DFT results

compound	space group	method	formation energy per atom [eV atom⁻¹]	experiment
TlAgPbAs2S5	P-1	r2SCANh	-0.36	-
B33 ZrNi	Cmcm	r2SCAN	-0.46	formation enthalpy -97.1 kJ/mol (powder, calorimetry)
BaMg5In2	Immm	r2SCAN	-0.25	-
ScAsS	P2₁/m	r2SCAN	-1.52	-